First-principles data

At the SevenNet-l3i5 (machine-learned potential) level, Ag7MnAs4 in P-42m, #111 (at 1 GPa) shows a volume of 21 Å³ per atom.
In experiments on ReO3 (Pm-3m), the volume is 13.02 Å³/atom (diffraction). According to PBEsol, cubic ReO3 in Pm-3m, #221 (started as Pm-3m) has a volume of 13 Å³ per atom.
When unstrained CsGaS2 (C2/c) is measured, the volume is 30.83 Å³/atom (diffraction). According to RPBE, CsGaS2-mC16 in C2/c (+2.4% biaxial strain in the (001) plane) has a volume of 38 Å³ per atom.
According to PBE, Ni3Cu3Sn2 in Pm, #6 has a volume of 14 Å³ per atom.